## SiAs2 (silicon diarsenide) in Cm
r2SCAN+rVV10 results
cell volume per atom: 22.6 Å3/atom
expt.: SiAs2 (Pa-3): volume = 18.21 Å³/atom (diffraction)

## V4Mn3Cs4O15 in R3
r2SCAN+U results
cell volume per atom: 19.1 Å3/atom